Calculated properties

crystal, space group, method, result, measured
Pb2V2O5(SeO3)2, "P-1, #2", rVV10, volume 14.4 Å³/atom, "volume 14.04 Å³/atom (293 K, diffraction)"
MgB4, "Pnma, #62", r²SCANh, formation energy -0.17 eV/atom, "formation enthalpy -105.02 kJ/mol (powder, 298.15 K, equilibrium pressure)"
orthorhombic CaZrO3, Pnma, revTPSS, formation energy -3.34 eV/atom, "formation enthalpy -1767 kJ/mol (298 K, Kubaschewski's thermochemical tables)"
LaIr2, "Fd-3m, #227", optB86b-vdW, formation energy -0.74 eV/atom, -
CsCl-type LaAg, Pm-3m, "PET-MAD (a learned potential that was trained on r²SCAN), at its own relaxed structure and not DFT's", volume 27.3 Å³/atom, volume 26.58 Å³/atom (diffraction)
CeCo3B2, "P6/mmm, #191", vdW-DF2, net magnetic moment 0.03 μB/atom, -
wurtzite BeO, -, optB88-vdW, volume 7.0 Å³/atom, volume 6.90 Å³/atom (diffraction)
monoclinic WO3, "P21/c, #14", r²SCAN, calculated least direct gap 2.01 eV, "smallest direct gap 3.5 eV (direct optical gap, photoelectrochemical)"